First-principles data

## SrB6 (space group Pm-3m), -2.25% uniaxial strain along [110]
r2SCAN meta-GGA results
elastic strain energy: 4.091 meV/atom
stress along the uniaxial loading direction (positive for tension): -5.484 GPa

## lanthanum gallate (space group Imma)
r2SCAN meta-GGA results
unit-cell parameter a: 5.492 angstrom
b lattice parameter: 7.768 angstrom
c: 5.547 angstrom
ρ: 7.203 g/cc
average nearest-neighbor distance: 2.062 angstrom
experimental value: LaGaO3 (perovskite, Pnma): density 7.208 g/cm³ (from unit-cell volume)

## Cu<sub>2</sub>NaSbS<sub>4</sub> (space group I-42m)
GGA-PBEsol results
theoretical smallest valence-to-conduction band gap at the same k-point: 0.251 eV

## Ta<sub>3</sub>ZrO<sub>6</sub> (space group R-3)
GGA-PBEsol results
E<sub>form</sub>: -2.7 eV/atom

## ScLuSi (space group I4/mmm)
DFT-LDA results
DOS near E<sub>F</sub> (about ±0.2 eV): 1.230 states/eV per atom

## L10 NiFe (space group P4/mmm)
HSE06 hybrid DFT results
DOS near E<sub>F</sub> (about ±0.2 eV): 0.370 states/eV per atom
spin polarisation in the vicinity of the Fermi level: -48.32 %
highest spin magnetic moment among all atomic sites: 3.037 Bohr magnetons
experimental value: NiFe (alloy, Fm-3m): ordered moment 2.6 μB (for Fe, neutron diffuse scattering)

## Sn<sub>2</sub>NiU (space group P4/nmm)
GGA-PBEsol results
remark: not the ground state
magnetic moment per atom: 0.4 μB per atom

## Al<sub>4</sub>RhNi (space group Cmmm)
GGA-PBEsol results
volume per atom: 14 Å^3/atom

## Mn<sub>2</sub>La (space group Fd-3m)
HISS results
remark: not the ground state
DOS near E<sub>F</sub> (about ±0.2 eV): 0.833 states/eV per atom
spin polarisation in the vicinity of the Fermi level: -31.88 %
highest spin magnetic moment among all atomic sites: 4.771 Bohr magnetons

## NaHSe (space group P4/nmm), on the lattice of NaHS
HSE06+D3 results
average nearest-neighbor distance: 1.927 angstrom
mean first-shell distance at the Se site: 1.461 angstrom

## CuFe<sub>2</sub>Cr (space group I4/mmm)
MACE-MPA-0 (machine-learned potential) results
bulk modulus: 125 GPa

## TaV2C2 (space group Cmc21)
GGA-PBEsol results
theoretical band gap: 0.0 eV

## Cu<sub>2</sub>AgIr<sub>3</sub> (space group P3m1), +1% equibiaxial strain in (10-10), other strain components zero
MACE-MPA-0 (machine-learned potential) results
elastic strain energy: 3.958 meV/atom
average in-plane stress (σ<sub>xx</sub> + σ<sub>yy</sub>)/2 (tensile > 0): 4.289 GPa

## Cr2GaN (space group R3m)
MACE-MPA-0 (machine-learned potential) results
bulk modulus: 159 GPa

## ordered RhIn<sub>0.25</sub>Al<sub>0.75</sub> (space group P4/mmm)
GGA-PBEsol results
E<sub>form</sub>: -0.9 eV/atom

## CuMgP (space group P4/nmm)
GGA-PBEsol results
remark: without LO-TO splitting
highest Γ-point phonon frequency: 343 cm^-1

## dimanganese trioxide (space group R-3), -3% equibiaxial strain in (0001), other strain components zero
DFT-LDA results
highest spin magnetic moment among all atomic sites: 4.891 Bohr magnetons
experimental value: unstrained Mn2O3 (Pbca): ordered moment 3.3 μB (for Mn, 2 K, neutron powder diffraction)

## tetramanganese nitride (space group Pm-3m), uniaxially strained by +0.8% along [111]
DFT-LDA results
magnetic moment per atom: 0.3 μB per atom
experimental value: unstrained Mn4N (Pm-3m): saturation moment per atom 0.234 μB (4.2 K, ferromagnetic component, neutron diffraction)

## ordered GaP<sub>0.4</sub>As<sub>0.4</sub>Sb<sub>0.2</sub> (space group C2)
M11 results
theoretical band gap: 5.5 eV

## AlCoRuTi (space group Pmmm)
RPA@PBEsol results
remark: doubtful: it includes the strain energy of another functional's geometry
E<sub>form</sub>: -0.6 eV/atom

## Ti<sub>8</sub>Ge (space group I4/mmm), uniaxially strained by +2% along [110]
MACE-MPA-0 (machine-learned potential) results
remark: doubtful: it relaxed to a cell whose proportions differ from the given one's by over 8%
volume per atom: 17 Å^3/atom

## potassium niobium oxide (space group Pm-3m)
DFT-LDA results
volume per atom: 12 Å^3/atom
experimental value: KNbO3 (P4mm): volume 12.98 Å³/atom (diffraction)

## Au<sub>4</sub>PtSc<sub>5</sub> (space group P4/mmm)
PET-OMat-S (machine-learned potential) results
Hill-averaged shear modulus G<sub>H</sub>: 27.21 GPa
E<sub>VRH</sub>: 75.18 GPa
elastic constant C<sub>11</sub>: 124.7 GPa
elastic constant C<sub>12</sub>: 96.02 GPa
elastic constant C<sub>13</sub>: 97.58 GPa
elastic constant C<sub>33</sub>: 120.2 GPa

## PbTiSr<sub>3</sub>O<sub>7</sub> (space group I4mm)
MACE-MPA-0+D3(BJ) (machine-learned potential) results
E<sub>form</sub>: -2.7 eV/atom

## PdUSb<sub>2</sub> (space group P4/nmm), biaxial ε<sub>∥</sub> = +1%, (001) plane
PBEsol+SOC results
DOS near E<sub>F</sub> (about ±0.4 eV): 1.475 states/eV per atom
highest spin magnetic moment among all atomic sites: 1.448 Bohr magnetons
highest atom-resolved orbital moment m<sub>L</sub> in absolute value: 2.466 Bohr magnetons

## AlPtNiTi (space group F-43m)
r2SCAN meta-GGA results
volume per atom: 14 Å^3/atom

## C<sub>10</sub>H<sub>15</sub>N<sub>3</sub>O<sub>8</sub> (space group P1)
vdW-DF2 results
volume per atom: 9 Å^3/atom
experimental value: volume 8.78 Å³/atom (291 K, diffraction)

## ZnCaSe<sub>2</sub> (space group I-42d)
WC results
remark: without LO-TO splitting
highest Γ-point phonon frequency: 230 cm^-1

## NaInO2 (space group R-3m), -2.4% uniaxial strain along [1-100]
GGA-PBEsol results
theoretical band gap: 2.0 eV
experimental value: unstrained NaInO2 (R-3m): band gap 3.85 eV (powder, diffuse reflectance)

## BiHfCa<sub>2</sub>O<sub>6</sub> (space group R3)
DFT-LDA results
DOS near E<sub>F</sub> (about ±0.2 eV): 0.377 states/eV per atom

## Al<sub>4</sub>In<sub>2</sub>As<sub>3</sub>Sb<sub>3</sub> (space group P3m1)
HSE06 hybrid DFT results
theoretical band gap: 0.4 eV

## B2 calcium selenide
GLLB-SC results
harmonic average of the effective mass of holes over crystal directions: 0.384 m_0